Computed values

* rock-salt NaCl (Fm-3m): PBE+D3 Poisson's ratio (Hill average) 0.236, longitudinal speed of sound in a polycrystal 4.574 km/s, transverse speed of sound in a polycrystal 2.690 km/s, elastic Debye temperature 312.4 K [expt.: Poisson's ratio 0.248 (treated as isotropic solid), longitudinal speed of sound 4.6 km/s (halite), transverse speed of sound 2.605 km/s (rock salt, 295 K, Hill average of measured single-crystal constants, ultrasonic pulse), Debye temperature 320 K (from elastic constants)]
* LiZnN (F-43m): PBEsol+D3 Poisson's ratio (Hill average) 0.193, longitudinal speed of sound in a polycrystal 6.438 km/s, transverse speed of sound in a polycrystal 3.972 km/s, elastic Debye temperature 619.8 K
* Na2O (Fm-3m): GGA-PBEsol Poisson's ratio (Hill average) 0.229, longitudinal speed of sound in a polycrystal 6.123 km/s, transverse speed of sound in a polycrystal 3.630 km/s, elastic Debye temperature 495.6 K
* aluminium antimonide (F-43m): r²SCAN Poisson's ratio (Hill average) 0.257, Vickers hardness (empirical estimate) 4.930 GPa, longitudinal speed of sound in a polycrystal 4.871 km/s, transverse speed of sound in a polycrystal 2.787 km/s, elastic Debye temperature 298.8 K [expt.: Poisson's ratio 0.26 (polycrystal, 298 K), Knoop hardness 4 GPa, longitudinal speed of sound 4.85 km/s (298 K), transverse speed of sound 2.84 km/s, Debye temperature 292 K]
* cadmium(II) selenide (F-43m), on the lattice of CdS: optB88-vdW Poisson's ratio (Hill average) 0.464 [expt.: unstrained CdSe (P63mc): Poisson's ratio 0.38 (polycrystal, 295 K, from pulse-echo speeds of sound)]
* fluorite-type mercury difluoride: LDA+U Poisson's ratio (Hill average) 0.417
* titanium orthosilicate (F-43m): GGA-PBE Poisson's ratio (Hill average) 0.393, longitudinal speed of sound in a polycrystal 8.869 km/s, transverse speed of sound in a polycrystal 3.731 km/s, elastic Debye temperature 455.7 K
* cubic scandium(III) nitride: GGA-PBEsol Poisson's ratio (Hill average) 0.188, longitudinal speed of sound in a polycrystal 10.03 km/s, transverse speed of sound in a polycrystal 6.220 km/s, elastic Debye temperature 913.1 K [expt.: Debye temperature 721 K]
* Cs3Bi (Fm-3m), at 2 GPa: r2SCAN+SOC Poisson's ratio (Hill average) 0.340
* Ca6BiPbN2 (Fm-3m): LDA Poisson's ratio (Hill average) 0.190, longitudinal speed of sound in a polycrystal 4.872 km/s, transverse speed of sound in a polycrystal 3.014 km/s, elastic Debye temperature 352.2 K
* nickel diarsenide (Pa-3), on the lattice of PtAs2: GGA-PBE Poisson's ratio (Hill average) 0.214, longitudinal speed of sound in a polycrystal 4.179 km/s, transverse speed of sound in a polycrystal 2.520 km/s, elastic Debye temperature 313.4 K
* rock-salt lead monotelluride: r²SCAN Poisson's ratio (Hill average) 0.248, longitudinal speed of sound in a polycrystal 3.137 km/s, transverse speed of sound in a polycrystal 1.816 km/s, elastic Debye temperature 184.0 K [expt.: Poisson's ratio 0.256 (isotropic average of measured elastic constants), longitudinal speed of sound 2900 m/s (NaCl type), transverse speed of sound 1610 m/s (300 K, ultrasonic pulse-echo), Debye temperature 130 K (rock salt, 300 K)]
* CsTlI3 (Pm-3m): GGA-PBE Poisson's ratio (Hill average) 0.349, longitudinal speed of sound in a polycrystal 2.009 km/s, transverse speed of sound in a polycrystal 0.967 km/s, elastic Debye temperature 87.97 K
* Zr3Al (Pm-3n): GGA-PBEsol Poisson's ratio (Hill average) 0.292, longitudinal speed of sound in a polycrystal 5.358 km/s, transverse speed of sound in a polycrystal 2.903 km/s, elastic Debye temperature 352.0 K
* zinc-blende boron monophosphide (F-43m): GGA-PBE Poisson's ratio (Hill average) 0.117, Vickers hardness (empirical estimate) 25.02 GPa, longitudinal speed of sound in a polycrystal 11.36 km/s, transverse speed of sound in a polycrystal 7.485 km/s, elastic Debye temperature 1074 K [expt.: Poisson's ratio 0.19, microindentation hardness 37 GPa (sphalerite (L.T.)), Debye temperature 1025 K (zincblende)]
* cubic titanium(IV) carbide: GGA-PBE Poisson's ratio (Hill average) 0.214, longitudinal speed of sound in a polycrystal 10.05 km/s, transverse speed of sound in a polycrystal 6.063 km/s, elastic Debye temperature 920.6 K, mean Fermi velocity 5.675 10⁵ m/s [expt.: Poisson's ratio 0.191, longitudinal speed of sound 10.09 km/s (ceramic, 96% dense, pulse-echo ultrasonic), transverse speed of sound 6.1 km/s (ceramic, 96% dense, pulse-echo ultrasonic), Debye temperature 923 K]
* magnesium monoxide (F-43m), on the lattice of ZnO: PBEsol+D3 Poisson's ratio (Hill average) 0.368, longitudinal speed of sound in a polycrystal 7.883 km/s, transverse speed of sound in a polycrystal 3.601 km/s, elastic Debye temperature 532.4 K [expt.: unstrained MgO (Fm-3m): longitudinal speed of sound 9.692 km/s; unstrained MgO (periclase, Fm-3m): Debye temperature 942 K (298 K, from elastic constants, from room-temperature elastic data); unstrained MgO (rock salt, Fm-3m): Poisson's ratio 0.185 (300 K, Hill average of single-crystal constants, ultrasonic pulse), transverse speed of sound 6.051 km/s (298 K, Hill average of single-crystal elastic constants, ultrasonic pulse)]
* Ba3PbO (Pm-3m), on the lattice of Sr3PbO: vdW-DF-cx Poisson's ratio (Hill average) 0.288, longitudinal speed of sound in a polycrystal 4.178 km/s, transverse speed of sound in a polycrystal 2.280 km/s, elastic Debye temperature 252.4 K
* zinc-blende SiGe: GGA-PBEsol (remark: doubtful) Poisson's ratio (Hill average) 0.220
* B2 caesium iodide: PBE+D3(BJ) Poisson's ratio (Hill average) 0.241, longitudinal speed of sound in a polycrystal 2.207 km/s, transverse speed of sound in a polycrystal 1.290 km/s, elastic Debye temperature 117.5 K [expt.: Poisson's ratio 0.255 (CsCl type, 286 K, Hill average of single-crystal elastic constants, ultrasonic pulse), longitudinal speed of sound 2.225 km/s (CsCl type, 286 K, Hill average of single-crystal elastic constants, ultrasonic pulse), transverse speed of sound 1.276 km/s (CsCl type, 286 K, Hill average of single-crystal elastic constants, ultrasonic pulse), Debye temperature 128 K (CsCl structure, 0 K, calorimetric, low-temperature limit, low-temperature specific heat)]
* cubic pyrochlore silver metaantimonate: r²SCAN Poisson's ratio (Hill average) 0.285, longitudinal speed of sound in a polycrystal 6.050 km/s, transverse speed of sound in a polycrystal 3.315 km/s, elastic Debye temperature 461.0 K
* VFeSb (F-43m), on the lattice of NbFeSb: r²SCAN (remark: doubtful) Poisson's ratio (Hill average) 0.357
* rock-salt muriate of potash: LDA Poisson's ratio (Hill average) 0.295, longitudinal speed of sound in a polycrystal 4.305 km/s, transverse speed of sound in a polycrystal 2.322 km/s, elastic Debye temperature 254.8 K [expt.: Poisson's ratio 0.279 (295 K, Voigt-Reuss-Hill average of measured elastic constants), longitudinal speed of sound 3.915 km/s (NaCl structure, polycrystal, derived from elastic constants and density, VRH average), transverse speed of sound 2.18 km/s (sylvite), Debye temperature 227 K (298 K, calorimetric, room temperature fit)]
* niobium(II) oxide (Pm-3m): LDA Poisson's ratio (Hill average) 0.258, longitudinal speed of sound in a polycrystal 8.216 km/s, transverse speed of sound in a polycrystal 4.693 km/s, elastic Debye temperature 672.2 K [expt.: Debye temperature 657 K (ordered defect NaCl, calorimetric, extrapolated to 0 K)]